DFT results

B3P2Sb [P3m1, no. 156], -1.5% biaxial strain in the (0001) plane / sX-LDA / calculated smallest valence-to-conduction band gap at the same k-point: 2.074 eV
TaMn2S6 [C2/m] / HSE12 / largest local spin magnetic moment μ_spin: 3.595 μB
CdGeP2 chalcopyrite / r²SCAN / formation energy per atom: -0.17 eV atom⁻¹ [experiment: formation enthalpy -97.2 kJ/mol, or -0.252 eV/atom]
La2InGa3Al4 intermetallic [Amm2, no. 38], +0.8% uniaxial strain along [001] / r²SCAN / mean atomic volume: 21.3 A^3/atom
AuInSn intermetallic [R-3m, no. 166] / PBEsol / density of electronic states g(E) within roughly 0.2 eV on either side of the Fermi level: 0.377 states/eV per atom
cesium cadmium oxide (Cs2CdO2) [I4/mmm, no. 139] / PBEsol / εs: 9.4
B4P3Sb [P3m1, no. 156], +0.5% uniaxial strain along [1-100] / GFN1-xTB (tight binding) / mean atomic volume: 13.1 A^3/atom
SnSi2Ge4C [Pm, no. 6] / PET-MAD-S 1.6 (machine-learned potential) / mean atomic volume: 20.2 A^3/atom
ordered GaTe0.5Se0.5 [P4mm, no. 99] / PBEsol / B0: 50 GPa
calcium cadmium zinc sulfide (CaCdZn2S4) [Amm2, no. 38] / r²SCAN / a-axis lattice constant: 4.003 Å / unit-cell edge length b: 7.975 Å / unit-cell parameter c: 11.79 Å / density: 3.631 g/cm³ / mean nearest-neighbor separation: 2.416 Å / shortest bond length from Zn to its first coordination sphere: 2.332 Å
TiAgCuFr2S4 [C222, no. 21], +2% uniaxial strain along [010], other dimensions held / PBEsol / lowest zone-center optical phonon frequency (negative if imaginary): 19.10 cm-1 / mean clamped-ion dielectric constant: 5.529 / directionally averaged long-wavelength refractive index: 2.352
Pd2CaGeSi [I4mm, no. 107] / MACE-MPA-0 (machine-learned potential) / formation energy per atom: -0.76 eV atom⁻¹
RuAu3 intermetallic [Cmmm, no. 65] / PET-MAD-S 1.6 (machine-learned potential) / lowest zone-center optical phonon frequency (negative if imaginary): 56.00 cm-1
AgZrZnSn intermetallic [Pmmm, no. 47] / r2SCAN+D3(BJ)-ATM / formation energy per atom: -0.30 eV atom⁻¹
Cu4SnPbS6 [Cm] / PBEsol / lowest zone-center optical phonon frequency (negative if imaginary): 47.64 cm-1
Sr2AlVO6 [Fm-3m] / OFR2 / calculated E_gap: 1.31 eV
Au2AgCu intermetallic [Cmmm, no. 65] / PBEsol (remark: without LO-TO splitting) / highest Γ-point phonon frequency: 206 cm-1
GaBNAs [P-6m2] / rev-vdW-DF2 / B0: 68 GPa
ZrCoNi4 intermetallic [F-43m, no. 216], at 2.5 GPa / HSE06 / mean atomic volume: 12.4 A^3/atom
D022 Pd3V, +1% biaxial strain in the (001) plane / r²SCAN / net magnetic moment μ: 0.34 μ_B/atom
SrLaAg2Sn2 [P-3m1], on the lattice of SrLaAg2Ge2 / LDA / calculated E_gap: 0.00 eV
spinel In2CdO4 [Fd-3m, no. 227] / mBEEF / mean atomic volume: 14.1 A^3/atom [experiment: volume 13.75 Å³/atom (diffraction)]
chromium aluminum boride (Cr2AlB) [P63/mmc, no. 194], -1.6% uniaxial strain along [11-20] / SevenNet-0 (machine-learned potential) / mean atomic volume: 10.9 A^3/atom
ZrHgCu2Se2Te2 [Fmm2, no. 42], +2% biaxial strain in the (100) plane / r²SCAN / lowest zone-center optical phonon frequency (negative if imaginary): 25.19 cm-1